Calculated properties

compound; symmetry; case; measured; functional; volume [Å³ per atom]
Li14Si3O13; No. 5; -; -; r²SCAN; 9.2
TaI4Br; No. 12; -; -; optB86b-vdW; 37.7
L12 Fe3Al; No. 221; -; -; r²SCAN; 12.1
Ti2MoB6; No. 166; -; -; r²SCAN; 8.5
K7Mn2O6I3; No. 8; -; -; r²SCAN; 29.8
chalcopyrite AgAlS2; I-42d; -; volume 20.80 Å³/atom (diffraction); r2SCAN+rVV10; 21.0
CoPtTe4; No. 12; -; -; r2SCAN+rVV10; 23.8
Li2AgCuF6; No. 148; -; -; HSE06; 12.6
HClO; Cc; -; -; r2SCAN+D4; 19.2
Rb2Co3Pd14; No. 166; -; -; r²SCAN; 17.0
Pb2CuF6; No. 4; -; -; r²SCAN; 15.9
CaCu2GeSe4; No. 121; -; -; PBE; 24.8
TlGdBr6; No. 22; -; -; r2SCAN+rVV10; 45.7
α-MnSO4; -; -; volume 12.09 Å³/atom (diffraction); PBE; 12.6
LiCoSbO4; No. 74; -; -; r2SCAN+U; 11.1
AsPO4; No. 62; -; volume 12.71 Å³/atom (diffraction); r2SCAN+rVV10; 12.4
CaFe2S4; No. 66; -; -; r²SCAN; 21.4
CaBeSiO4; No. 14; -; -; r²SCAN; 10.7
LaIr2SnGe; No. 129; -; -; r²SCAN; 20.1
TiCl3; No. 2; -; TiCl3 (R-3): volume 24.04 Å³/atom (diffraction); r2SCAN+rVV10; 23.3
KCuF4; No. 62; -; -; r2SCAN+rVV10; 13.9
CuTeSeBr; No. 14; -; -; r2SCAN+rVV10; 26.9
TlLuSe2; No. 194; -; -; r2SCAN+rVV10; 27.5
A15 V3Ni; -; no spin; -; r²SCAN; 12.4
Na4Ca5Mn2Te9; No. 12; -; -; r²SCAN; 30.6
MgBeF4; No. 141; -; -; PBE0; 9.7
Na(PF6)Ar; F-43m; -; -; PBE; 17.1
VRuPt; Cmmm; -; -; r²SCAN; 13.9
CsAuO2; No. 47; -; -; r²SCAN; 19.8
RuP4; No. 15; -; RuP4 (P-1): volume 15.44 Å³/atom (diffraction); r²SCAN; 15.8
Ni3BiSbS2; No. 166; -; -; r²SCAN; 17.6
LuCuTe2; No. 156; -; -; vdW-DF-cx; 26.7